Computed values

1. Hg3SSeTe [P3m1]: PET-OMat-S+D3(BJ) (machine-learned potential) atomic volume 30.1 Å³/atom
2. ferrous oxide [Fm$\bar{3}$m], +1.6% isotropic strain within the (111) plane: DFT (LDA) atomic volume 9.3 Å³/atom; vs expt.: unstrained FeO (Fm-3m): volume 10.12 Å³/atom (298 K, diffraction)
3. ordered In$_{0.5}$Ga$_{0.5}$P [Pmn2$_{1}$], -2.25% isotropic strain within the (001) plane: MACE-MPA-0 (machine-learned potential) atomic volume 23.3 Å³/atom
4. Ag$_{2}$Cu$_{7}$NiPt$_{2}$ [Pmm2], +2% isotropic strain within the (001) plane: DFT (LDA) atomic volume 12.5 Å³/atom
5. 4H-SiC [P63mc]: PBE+D3(BJ) atomic volume 10.4 Å³/atom; vs expt.: SiC (R3m): volume 10.33 Å³/atom (diffraction)
6. FeCoNi2B2 [Fmm2]: rVV10 atomic volume 8.9 Å³/atom
7. AuCu$_{2}$I$_{3}$ [P3m1], +2.4% [11$\bar{2}$0] uniaxial strain: PET-OMat-S (machine-learned potential) atomic volume 30.2 Å³/atom
8. cubic ZrO2 [Fm-3m]: MACE-MPA-0 (machine-learned potential) atomic volume 11.4 Å³/atom; vs expt.: volume 11.34 Å³/atom (diffraction)
9. Ga$_{2}$InP$_{3}$ [R3], under 1.5 GPa pressure: revPBE atomic volume 23.0 Å³/atom
10. Ta2ZrC3 [I4/mmm]: PET-MAD-S 1.6 (machine-learned potential) atomic volume 11.7 Å³/atom
11. B2 cobalt monoaluminide [Pm$\bar{3}$m]: EAM (force field) atomic volume 13.1 Å³/atom
12. O$_{6}$PbSc$_{2}$Zr [R32], under 16 GPa pressure: DFT-PBEsol atomic volume 11.5 Å³/atom
13. NiCu7 [Cmmm], at 4 GPa: MACE-MPA-0 (machine-learned potential) atomic volume 11.5 Å³/atom
14. α-Sn2P2O7 [P21/c], +3% biaxial strain in the (001) plane: PET-OMat-S (machine-learned potential) atomic volume 17.4 Å³/atom; vs expt.: unstrained Sn2P2O7 (P-1): volume 15.19 Å³/atom (293 K, diffraction)
15. W3ReS4Se4 [P3m1]: PBE+D3(BJ) atomic volume 18.4 Å³/atom
16. Cd4Se3Te [P3m1], +1.5% uniaxial strain along [0001]: DFT-PBEsol atomic volume 29.7 Å³/atom
17. ordered Rb$_{0.6}$Na$_{0.4}$Br [I4/mmm], under 4 GPa pressure: DFT-PBE atomic volume 31.0 Å³/atom
18. ordered Ge$_{0.5}$Si$_{0.5}$O$_{2}$ [Cmmm]: DFT-PBEsol atomic volume 8.6 Å³/atom
19. InN$_{3}$Sc$_{2}$ [P$\bar{3}$m1], -1.2% isotropic strain within the (0001) plane: DFT-PBE atomic volume 11.7 Å³/atom
20. Mg$_{2}$O$_{3}$Zn [P3m1], -1.6% isotropic strain within the (0001) plane: PET-OMat-S (machine-learned potential) atomic volume 12.1 Å³/atom
21. AsGaInSb [R3m]: SevenNet-0 (machine-learned potential) atomic volume 29.8 Å³/atom
22. CdPb$_{3}$Se$_{4}$ [C2/m], -1.5% isotropic strain within the (100) plane: DFT-r2SCAN atomic volume 27.4 Å³/atom
23. C15 Al$_{2}$Sc, +0.75% [111] uniaxial strain: PET-OMAD-S (machine-learned potential) atomic volume 17.8 Å³/atom
24. Ba2SrTi3O9 [P4mm], +1.5% biaxial strain in the (100) plane: rigid-ion Morse (force field) atomic volume 12.8 Å³/atom